Calculated properties

rigid-ion Morse (force field) predicts that rock-salt zinc oxide [Fm-3m] (biaxial ε_∥ = +0.5%, (001) plane) has a volume of 9.1 Å³/atom. In the lab, unstrained ZnO (P63mc) shows a volume of 11.90 Å³/atom (298 K, diffraction). PET-OMAD-S (machine-learned potential) predicts that CsCl-type ScRu has a volume of 15.8 Å³/atom. In experiments on ScRu (Pm-3m), the volume is 16.43 Å³/atom (diffraction). PW91 predicts that GeSb2S4 [I-4m2] has a volume of 24.0 Å³/atom. MACE-MPA-0 (machine-learned potential) gives barium titanate (BaTiO3) [Amm2] (+3% axial strain in the [100] direction) a volume of 13.5 Å³/atom. When unstrained BaTiO3 (Amm2) is measured, the volume is 12.85 Å³/atom (diffraction). PBEsol gives NaNCO [R3m] a volume of 14.2 Å³/atom. As measured, it has a volume of 13.93 Å³/atom (diffraction). MACE-MPA-0 (machine-learned potential) predicts that Pb3Hf2O7 [I4/mmm] has a volume of 15.2 Å³/atom. r2SCAN gives Pt4Si3Ge [Pm] (biaxial ε_∥ = +3%, (001) plane) a volume of 15.9 Å³/atom. PBEsol predicts that Ta3WC4 [R-3m] (under 5 GPa pressure) has a volume of 10.6 Å³/atom. PW91 predicts that strontium subnitride (Sr2N) [R-3m] (+2.4% axial strain in the [0001] direction) has a volume of 30.5 Å³/atom. PBE predicts that DyNi5Al [Pnma] has a volume of 13.4 Å³/atom. revTPSS gives anti-NiAs-type niobium nitride a volume of 10.9 Å³/atom. Measurements on it find a volume of 10.55 Å³/atom (diffraction). PBE gives Ca4Co4Si3 [C2/c] a volume of 17.9 Å³/atom. PBEsol predicts that CoCuAl3 [P3m1] has a volume of 13.8 Å³/atom. PET-OMat-S+D3(BJ) (machine-learned potential) predicts that Sn3Ge3Si6N16 [P1] has a volume of 12.3 Å³/atom. CHGNet 0.3.0 (machine-learned potential) predicts that Ta3NbO10 [Amm2] (+1% axial strain in the [100] direction) has a volume of 18.1 Å³/atom. PBE+D3(BJ) predicts that Ga2PAs [Pmn21] (+1% biaxial strain in the (001) plane) has a volume of 22.1 Å³/atom. Tersoff (force field) predicts that GeSi3 [R3m] (biaxial ε_∥ = +3%, (0001) plane) has a volume of 21.6 Å³/atom. SevenNet-l3i5 (machine-learned potential) predicts that ThTc2Si2 [I4/mmm] (biaxial ε_∥ = +0.8%, (001) plane) has a volume of 18.0 Å³/atom. PBEsol predicts that orthorhombic nickel germanide (+0.8% axial strain in the [100] direction) has a volume of 13.1 Å³/atom. As measured, unstrained NiGe (Pnma) has a volume of 13.40 Å³/atom (diffraction). LDA predicts that titanium aluminide (TiAl) [P-6m2] has a volume of 15.8 Å³/atom. PET-OMAD-S (machine-learned potential) predicts that rock-salt CsCl [Fm-3m] has a volume of 40.9 Å³/atom. As measured, CsCl (Fm-3m) has a volume of 43.24 Å³/atom (diffraction). PBEsol predicts that Sn2GeC [P3m1] has a volume of 21.7 Å³/atom. LDA predicts that Mo2S3Se [P21/m] (+1.2% biaxial strain in the (001) plane) has a volume of 18.0 Å³/atom. SevenNet-l3i5 (machine-learned potential) predicts that MgSnH3 [Cmcm] (at 6 GPa) (remark: doubtful: it relaxed to a cell whose proportions differ from the given one's by over 8%) has a volume of 10.8 Å³/atom. PBEsol gives V2Se5 [I4/mmm] a volume of 33.3 Å³/atom. GFN1-xTB (tight binding) gives InGa3O6 [R3] (biaxial ε_∥ = +1.5%, (0001) plane) a volume of 11.3 Å³/atom. PBEsol gives LiZn [R-3m] (under 1.5 GPa pressure) a volume of 13.9 Å³/atom. In experiments on LiZn (Fd-3m) at ambient pressure, the volume is 15.14 Å³/atom (diffraction). PET-OMat-S (machine-learned potential) gives BaTaO3 [Pm-3m] (biaxial ε_∥ = -3%, (001) plane) a volume of 13.5 Å³/atom. MACE-MPA-0 (machine-learned potential) predicts that Ni3Sn2Bi2 [Cm] (under 9 GPa pressure) has a volume of 18.3 Å³/atom. SevenNet-l3i5 (machine-learned potential) gives hexagonal diamond silicon a volume of 20.4 Å³/atom. Experiment gives Si (Fd-3m) a volume of 20.02 Å³/atom (298 K, diffraction). PBE predicts that PdAuSn8 [C222] has a volume of 25.6 Å³/atom. MACE-MPA-0 (machine-learned potential) gives gamma-CuI [F-43m] a volume of 28.2 Å³/atom. Experiment gives CuI (F-43m) a volume of 27.74 Å³/atom (diffraction).